Q: What does r2SCAN+SOC give for In₂GaNSb₂ [P3m1]?
A: The electronic DOS in a window of about ±0.2 eV centered on the Fermi energy is 0.161 states/eV per atom.

Q: What does optB88-vdW give for La₂CP₃ [Imm2]?
A: The electronic DOS in a window of about ±0.2 eV centered on the Fermi energy is 0.306 states/eV per atom.

Q: What does HSE06 give for Hf2MoPd [P4/mmm]?
A: The electronic DOS in a window of about ±0.2 eV centered on the Fermi energy is 0.548 states/eV per atom and the mean carrier speed at the Fermi energy is 4.834 10⁵ m/s.

In experiments on ScCo2Sn (Fm-3m), the ordered moment is 0.55 μB (for Co, magnetization at 5 K).
Q: What does MS2 give for L21 ScCo₂Sn?
A: The electronic DOS in a window of about ±0.2 eV centered on the Fermi energy is 0.443 states/eV per atom, the mean carrier speed at the Fermi energy is 4.074 10⁵ m/s, the spin polarization near the Fermi level is 28.34 % and the max. atomic spin moment ms is 0.826 μ_B.

Q: What does r²SCAN give for Ga₂Al₂N₃Sb [Amm2] (remark: doubtful)?
A: The electronic DOS in a window of about ±0.2 eV centered on the Fermi energy is 0.235 states/eV per atom.

Task: estimate the rMS-RPBEl result for In₂Si [I4/mcm].
Answer: electronic DOS in a window of about ±0.2 eV centered on the Fermi energy 0.394 states/eV per atom

Q: What does r2SCAN+SOC give for W3Rh5 [Amm2] (at 6 GPa)?
A: The electronic DOS in a window of about ±0.2 eV centered on the Fermi energy is 0.742 states/eV per atom.

Q: What does r2SCAN+SOC give for CrB-type NbB [Cmcm]?
A: The electronic DOS in a window of about ±0.2 eV centered on the Fermi energy is 0.234 states/eV per atom and the mean carrier speed at the Fermi energy is 5.820 10⁵ m/s.

Task: estimate the LDA result for CaPdRhP₂ [I4̄m2] (with the lattice vectors of CaPdNiP₂).
Answer: electronic DOS in a window of about ±0.2 eV centered on the Fermi energy 0.464 states/eV per atom

Task: estimate the BLYP result for BaSr [P6̄m2].
Answer: electronic DOS in a window of about ±0.2 eV centered on the Fermi energy 1.246 states/eV per atom, mean carrier speed at the Fermi energy 2.204 10⁵ m/s, direction-averaged Drude plasma frequency 1.746 eV, unscreened plasma energy in the basal plane 1.761 eV, Drude plasma energy ħω_p along the c axis 1.714 eV and ρ0λ averaged over transport directions 39.73 10⁻¹⁶ Ω m²

Task: estimate the PBEsol+SOC result for Co₆N [P3̄1m].
Answer: electronic DOS in a window of about ±0.2 eV centered on the Fermi energy 1.242 states/eV per atom, max. atomic spin moment ms 1.481 μ_B and maximum on-site orbital magnetic moment (absolute value) 0.060 μ_B

Q: What does r²SCAN give for WTaRu6 [P-6m2]?
A: The electronic DOS in a window of about ±0.2 eV centered on the Fermi energy is 1.256 states/eV per atom.